Calculated properties

Within GGA-PBE, Zr2CSn MAX phase (space group P6_3/mmc, no. 194) is found to have a lattice constant a of 3.379 Å and a lattice constant c of 14.71 Å. Experimentally, Zr2CSn (P63/mmc) has a = 3.36, c = 14.6 Å. Within RPBE+D3, a 2D sheet of ordered SnSe0.75S1.25 (remark: doubtful) is found to have an electron affinity of 5.1 eV. Within DFT-LDA, the (010) face of FeCo2Pt (space group C2/m, no. 12) (3.9 Å slab) is found to have a work function of 5.1 eV. Within GGA-PBE, the (010) face of orthorhombic nickel monogermanide (space group Pnma, no. 62) (6.9 Å slab) (remark: doubtful: it includes the strain energy of another functional's geometry) is found to have a surface energy of 1.4 J/m2. ordered Si0.5Sn0.5 (space group Imm2, no. 44) was studied in r2SCAN meta-GGA, where its lattice constant a equals 4.212 Å, its lattice constant b equals 4.258 Å and its lattice constant c equals 18.11 Å. Within MACE-MPA-0 (machine-learned potential), Hg substituting for Ga in GaAlO3 (space group R3c) (1 in 8) is found to have a substitution energy of 5.8 eV. In2Ga2AlPAs4 (space group Cm, no. 8) was studied in PET-OMat-S (machine-learned potential), where its formation energy equals -0.3 eV/atom. Within HSE06@PBE, the (11-20) surface of hexagonal Y2O2S (space group P-3m1) (3.8 Å film) is found to have an ionization potential of 5.8 eV. Ni3Sn2Sb2 (space group C2/m, no. 12) was studied in GGA-PBEsol, where its lattice constant a equals 12.09 Å, its lattice constant b equals 4.019 Å, its lattice constant c equals 5.310 Å, its density equals 8.771 g/cm³, its mean distance to the nearest neighbour equals 2.575 Å and its β of the conventional cell equals 105.4 °. AgAl3 (space group Cmmm, no. 65) was studied in GGA-PBEsol, where its lattice constant a equals 5.780 Å, its lattice constant b equals 8.055 Å and its lattice constant c equals 2.809 Å. Within r2SCAN meta-GGA, the (100) face of TiNiGe2 (space group Pmn2_1, no. 31) (5.8 Å slab) is found to have a surface energy of 1.2 J/m2. The (100) face of β-gallium sesquioxide (space group C2/m, no. 12) (12.1 Å slab) was studied in GGA-PBE, where its surface energy equals 0.5 J/m2. Within GGA-PBEsol, a tungsten dopant on a zirconium site (site 2 of 2) in Zr3Ta2C5 (space group C2/m, no. 12) (substituted fraction x = 1/9) is found to have a density of states within about 0.4 eV of the Fermi level of 0.270 states/eV per atom. The (100) surface of PdSe2 (space group Pa-3) (12.6 Å film) was studied in PW91, where its work function equals 4.9 eV. When PdSe2 (puckered pentagonal layered, Pbca) is measured, the work function is 4.88 eV (film, 20 layers, Kelvin probe force microscopy). Within GGA-PBE, the (110) face of VNbO4 (space group I4_1md, no. 109) (9.4 Å slab) is found to have a density of states within about 0.2 eV of the Fermi level of 0.396 states/eV per atom, a spin polarisation near the Fermi level of 94.79 % and a largest spin moment on one atom of 1.770 μB. Within MACE-MPA-0 (machine-learned potential), Cu3Sn (space group P6_3/mmc, no. 194) is found to have a volume of 15 Å³/atom. Experiment gives Cu3Sn (Cmcm) a volume of 14.29 Å³/atom (293 K, diffraction). Pb substituting for Ga in a sheet of GaS (1 in 18) was studied in HSE06 hybrid DFT, where its calculated widest gap near the Fermi level equals 1.511 eV, its calculated gap between filled and empty levels equals 0.734 eV and its largest spin moment on one atom equals 0.182 μB. Within DFT-LDA, the (001) face of CrGeTe2 (space group Pnnm, no. 58) (4.0 Å slab) is found to have a magnetic moment of 1.0 μB/atom. The (001) face of PbWS4 (space group I4_1/a, no. 88) (7.8 Å slab) was studied in r2SCAN meta-GGA, where its calculated band gap equals 1.1 eV. Within PET-OMat-S (machine-learned potential), CdGeN2 (space group P3m1) is found to have a volume of 14 Å³/atom. gaspéite (nickelous carbonate) was studied in CHGNet 0.3.0 (machine-learned potential) (remark: not the ground state), where its volume equals 9 Å³/atom. As measured, it has a volume of 9.05 Å³/atom (diffraction). The (110) face of zinc-blende cadmium(II) telluride (space group F-43m, no. 216) (9.2 Å slab) was studied in GGA-PBEsol, where its surface energy equals 0.3 J/m2. A neutral Ir vacancy in Ti2IrPdSi4 (space group Pm) (32-atom cell) was studied in GGA-PBE, where its density of states within about 0.4 eV of the Fermi level equals 0.499 states/eV per atom. Neutral platinum on the yttrium site in YPt2Si2 (space group P4/nmm, no. 129) (30-atom supercell, elemental reference states) was studied in PET-OMat-S (machine-learned potential), where its formation energy equals 3.7 eV.